Simulation summary

With PBEsol, with HSE06's band energies, we obtain for Ga2SiTe (space group I-42d) an electron mobility along c, where the crystal is tetragonal, trigonal or hexagonal of 170 cm²/(V s) and a valley factor of the electrons of 6.4.

Calculations on CuGePS (space group R3m, rhombohedral) with r2SCAN meta-GGA yield a volume of 18.7 Å³ per atom.

With r2SCAN meta-GGA, we obtain for GeSiO₄ (space group I4̄, tetragonal) a formation energy of -2.35 eV per atom.

With r2SCAN+DMFT at 600 K with a fixed double counting, paramagnetic, from the conductivity under 0.5 eV, we obtain for Mn₃Co₄Ge (space group I4/mmm, tetragonal) (double counting: fixed, bands: r2scan, kelvin: 600, wavelength: 5000) a plasma energy of the conductivity under 0.5 eV by DMFT of 4.71 eV.

Calculations on CaNi₂Ge₂ (space group I4/mmm, tetragonal) with r2SCAN meta-GGA yield a volume of 16.3 Å³ per atom.

Calculations on Ba₂CdAs₂ (space group Cmc2₁, orthorhombic) with ensemble Monte Carlo (on r2SCAN's valleys corrected by HSE06) yield a maximum drift velocity of electrons of 1.09 10⁷ cm/s, a field at which electrons reach 90% of their maximum velocity of 19 kV/cm, an electron mobility along the field by Monte Carlo of 630 cm²/(V s) and a mean velocity of electrons over their first 50 nm at 100 kV/cm of 2.09 10⁷ cm/s.

With r2SCAN meta-GGA, we obtain for delta′-Ti₂N a formation energy of -1.44 eV per atom. As measured, Ti2N (P42/mnm) has a formation enthalpy of -397.4 kJ/mol (handbook value quoted as experimental).

Calculations on CaLaAlO₄ (space group I4mm, tetragonal) with r2SCAN meta-GGA yield a magnetic moment of 0.00 μB per atom.